Calculated properties

RuNi8Zr7As8 (Pm, No. 6) / r²SCAN / D_calc: 8.30 g/cc / cohesive energy of the solid: 5.27 eV atom⁻¹ / N(E_F): 0.55 per eV per atom
Zn3SbTe2 (Cc), (001) surface / r²SCAN+rVV10 / surface energy per unit area: 0.43 J/m2
Y2TeO6 (P212121) / HSE / volume: 13.1 A^3/atom [experiment: volume = 13.08 Å³/atom (293 K, diffraction)]
Al2La10N5 (P4/mmm, No. 123) / r²SCAN / D_calc: 6.06 g/cc / formation energy with respect to competing phases: 36 meV/atom / cohesive energy of the solid: 5.18 eV atom⁻¹ / N(E_F): 0.48 per eV per atom
Mg2CdF6 (Pbcn) / HSE / calculated energy gap: 6.94 eV
Ra4Sb3 (I-43d, No. 220) / GGA-PBEsol / volume: 42.8 A^3/atom
Mo2O3 (dimolybdenum trioxide) (Ia-3, No. 206) / r²SCAN+U / calculated energy gap: 2.43 eV
wolframite indium orthotantalate (P2/c, No. 13) / r²SCAN / incompressibility: 190 GPa [experiment: bulk modulus = 179 GPa (wolframite)]
ZnBa4O (P4/nmm, No. 129) / r²SCAN (remark: the magnetic order is undecided) / largest local moment: 0.11 Bohr magnetons / J_s: 0.01 T / magnitude of the spin polarisation of the Fermi-level density of states: 8 %
CuAs2O4 (copper(II) metaarsenite) (P42/mbc, No. 135) / r²SCAN+U / volume: 14.8 A^3/atom [experiment: volume = 14.65 Å³/atom (diffraction)]
NiNd2GeO6 (P21/c, No. 14) / r²SCAN / volume: 11.5 A^3/atom
PtGe2O6(010) slab (Pbcn, No. 60) / r²SCAN / surface energy per unit area: 1.57 J/m2
CaAl (Cmcm) / r²SCAN / net spin moment: 0.00 μB per atom
CdAs2O6 (cadmium metaarsenate) (P321, No. 150) / r²SCAN+rVV10 / net spin moment: 0.00 μB per atom
CdGeN2 (cadmium germanium nitride) (I-42d, No. 122) / r²SCAN / electronic part of the relative permittivity at the r²SCAN level: 6.31
Ga2Co (Fddd, No. 70) / r²SCAN+rVV10 / largest local moment: 1.10 Bohr magnetons / J_s: 0.30 T / magnitude of the spin polarisation of the Fermi-level density of states: 77 % / energy advantage of parallel spin alignment over the best alternative arrangement: 33 meV per magnetic atom
Ga4CuLi2 (P4/mmm, No. 123) / r²SCAN / net spin moment: 0.00 μB per atom
AlBeMgAgTe4 (Pc, No. 7) / HSE / calculated energy gap: 2.77 eV
Mo12Zr6O47Se (Cm, No. 8) / r²SCAN+rVV10 / net spin moment: 0.00 μB per atom
4H-SrMnO3 (P63/mmc) / r²SCAN / largest local moment: 2.38 Bohr magnetons / J_s: 0.00 T / energy advantage of parallel spin alignment over the best alternative arrangement: -105 meV per magnetic atom [experiment: SrMnO3 (cubic perovskite, Pm-3m): ordered moment = 2.6 μB (for Mn)]
RhTlS2 (R-3m, No. 166) / HSE / calculated lowest direct bandgap: 1.07 eV / calculated electronic band gap E_g with SOC included: 0.00 eV
Mo8NaSb (P4/nmm, No. 129) / r²SCAN+rVV10 / D_calc: 8.64 g/cc / formation energy with respect to competing phases: 80 meV/atom / cohesive energy of the solid: 5.20 eV atom⁻¹ / N(E_F): 0.40 per eV per atom
CaC2 (calcium dicarbide) (P-3m1, No. 164) / r²SCAN+rVV10 / incompressibility: 69 GPa [experiment: CaC2 (CaC2-I, tetragonal, I4/mmm): bulk modulus = 62 GPa (powder, in situ high-pressure XRD)]
CoZr4As6O24 (P-1, No. 2) / r²SCAN+U / D_calc: 3.84 g/cc / formation energy with respect to competing phases: 13 meV/atom